Calculated properties

Q: What does GGA-PBEsol give for MnMoTaV (space group P42/mmc)?
A: The V/N is 14.1 Å³ per atom.

Task: estimate the GGA-PBEsol result for Ni3Pt5Si4 (space group C2).
Answer: V/N 14.1 Å³ per atom

Task: estimate the DFT-LDA result for CaSn2Te3 (space group P-3m1) (-1% biaxial strain in the (0001) plane).
Answer: V/N 30.5 Å³ per atom

Task: estimate the r2SCAN meta-GGA result for AuCuY2 (space group Pmc21).
Answer: V/N 22.8 Å³ per atom

Q: What does GGA-PBEsol give for Mn2S3 (space group R-3c)?
A: The V/N is 14.4 Å³ per atom.

Q: What does EAM (force field) give for Co3FePt (space group P21/m) (at 12 GPa)?
A: The V/N is 11.0 Å³ per atom.

Q: What does r2SCAN meta-GGA give for Cu3As2O8 (space group P-1) (-1.5% uniaxial strain along [100]) (remark: not the ground state)?
A: The V/N is 11.8 Å³ per atom.
Experimentally, unstrained Cu3As2O8 (P21/c) has a volume of 11.89 Å³/atom (diffraction).

Q: What does r2SCAN meta-GGA give for O6SnSr2Zr (space group Fm-3m)?
A: The V/N is 13.8 Å³ per atom.

Q: What does r2SCAN+rVV10 give for 2H-WSe2 (space group P63/mmc)?
A: The V/N is 20.8 Å³ per atom.
In the lab, WSe2 (P63/mmc) shows a volume of 20.15 Å³/atom (diffraction).

Q: What does HSE06 hybrid DFT give for IrMnP (space group P-62m)?
A: The V/N is 14.1 Å³ per atom.

Task: estimate the PET-OMat-S (machine-learned potential) result for Au2InSn (space group Cm).
Answer: V/N 23.9 Å³ per atom

Q: What does HSE06 hybrid DFT give for Bi2O6Ra (space group P-31m)?
A: The V/N is 18.0 Å³ per atom.

Q: What does GGA-PBEsol give for Al5As2Bi2N (space group R3m)?
A: The V/N is 23.3 Å³ per atom.

Task: estimate the SOGGA result for wurtzite HgSe.
Answer: V/N 28.7 Å³ per atom
Experimentally, HgSe (F-43m) has a volume of 28.15 Å³/atom (diffraction).

Q: What does r2SCAN meta-GGA give for Ni2CoSi (space group F-43m)?
A: The V/N is 10.4 Å³ per atom.

Q: What does SevenNet-l3i5 (machine-learned potential) give for BPd2 (space group Pnnm) (+2.25% biaxial strain in the (001) plane)?
A: The V/N is 13.2 Å³ per atom.
When unstrained BPd2 (Pnnm) is measured, the volume is 12.47 Å³/atom (diffraction).